WC gives the (110) surface of zinc-blende AlP (space group F-43m) (13.6 Å film) a computed minimum direct energy gap of 1.317 eV. Measurements on bulk AlP (zincblende, F-43m) find a smallest direct gap of 3.62 eV (300 K, excitonic gap, photoluminescence).
DFT (PBEsol) gives the (010) face of ordered Zr₀.₅Ti₀.₅O₂ (space group #11) (film 3.8 angstroms in thickness) a computed minimum direct energy gap of 4.092 eV. In experiments on bulk Zr0.5Ti0.5O2 (alloy, Pbcn), the band gap is 3.65 eV (diffuse reflectance at room temperature).
PBE+D3(BJ) predicts that the (010) face of La₄S₅O (space group #8) (film 4.3 angstroms in thickness) has a computed minimum direct energy gap of 2.476 eV.
DFT (PBE) gives KSbSe2 (space group P2/c) a computed minimum direct energy gap of 1.280 eV.
r2SCAN+D4 predicts that alpha-quartz SiO₂ (space group #154) has a computed minimum direct energy gap of 6.607 eV. As measured, SiO2 (P42/mnm) has an optical gap of 8.75 eV (single crystal, 290 K, optical absorption threshold).
HSE06@PBE gives the (100) face of tetragonal ZrOS (film 9.0 angstroms in thickness) a computed minimum direct energy gap of 2.682 eV.
GLLB-SC predicts that the (112̄0) face of GaN (film 4.8 angstroms in thickness) has a computed minimum direct energy gap of 3.199 eV. Measurements on bulk GaN (wurtzite, P63mc) find a band gap of 3.4 eV (at Γ).
DFT (r2SCAN) gives TiO₂ (space group #62) a computed minimum direct energy gap of 3.621 eV. Measurements on TiO2 (anatase, I41/amd) find a smallest direct gap of 3.5 eV.
HSE06@PBE predicts that the (100) face of ordered Cd₀.₅Hg₀.₅S (space group #31) (film 8.5 angstroms in thickness) has a computed minimum direct energy gap of 2.212 eV.
DFT (PBEsol) predicts that the (112̄0) face of SrAlSnH (space group #156) (film 4.5 angstroms in thickness) has a computed minimum direct energy gap of 0.908 eV.
vdW-DF-cx predicts that the (010) face of Na₂SeO₄ (space group #70) (film 10.4 angstroms in thickness) has a computed minimum direct energy gap of 3.355 eV.
DFT (PBEsol) gives the (112̄0) face of ordered HgS₀.₅Se₀.₅ (space group #156) (film 4.3 angstroms in thickness) a computed minimum direct energy gap of 1.421 eV.
PBE0@PBE gives the (110) face of chalcopyrite AgGaS₂ (film 6.1 angstroms in thickness) a computed minimum direct energy gap of 3.700 eV. Measurements on bulk AgGaS2 (I-42d) find a band gap of 2.62 eV (298 K).
PBE0@PBE predicts that a sheet of BN (space group #187) (5L) has a computed minimum direct energy gap of 6.581 eV. Experiment gives BN (hexagonal (h-BN), P63/mmc) a smallest direct gap of 6.45 eV (film, doped, 300 K, photocurrent excitation spectroscopy).
HSE06@PBE gives the (110) surface of Pb2SSe (space group P4mm) (18.4 Å film) a computed minimum direct energy gap of 1.436 eV. Experiment gives bulk PbS0.5Se0.5 (alloy, Fm-3m) a band gap of 0.33 eV (300 K).
HSE06@PBE gives GeP (space group #12) a computed minimum direct energy gap of 0.826 eV. In experiments on GeP (C2/m), the band gap is 0.9 eV.
hybrid DFT (HSE06) gives SrCeO₃ (space group #156) a computed minimum direct energy gap of 3.542 eV.
PW91 gives the (010) surface of Nb2AsP (space group Imm2) (3.4 Å film) (remark: doubtful: the gap is so narrow that the bands may be crossed or inverted) a computed minimum direct energy gap of 0.067 eV.
PBE0@PBE gives the (111) face of vacancy-ordered double perovskite Cs₂SnI₆ (film 7.0 angstroms in thickness) a computed minimum direct energy gap of 2.201 eV.
HSE06@PBE gives Y₂O₃ (space group #114) a computed minimum direct energy gap of 5.032 eV. In the lab, Y2O3 (bixbyite, Ia-3) shows a band gap of 5.5 eV.
GLLB-SC gives a sheet of delta-GaSe (1-layer-thick film) a computed minimum direct energy gap of 3.377 eV. Measurements on GaSe (P63mc) find a band gap of 2.3 eV (film, 3 layers, 77 K, scanning tunnelling spectroscopy).
HSE06@PBE predicts that a sheet of CdCl₂ (space group #166) (5L) has a computed minimum direct energy gap of 4.875 eV. In the lab, bulk CdCl2 (R-3m) shows a band gap of 6.4 eV (single crystal, near-normal-incidence reflectance).
PBE0@PBE predicts that a sheet of InGa₂Se₂S (space group #8) (2L) has a computed minimum direct energy gap of 2.851 eV.
DFT (PBEsol) gives the (11-20) surface of KInS2 (space group R-3m) (5.9 Å film) a computed minimum direct energy gap of 1.643 eV.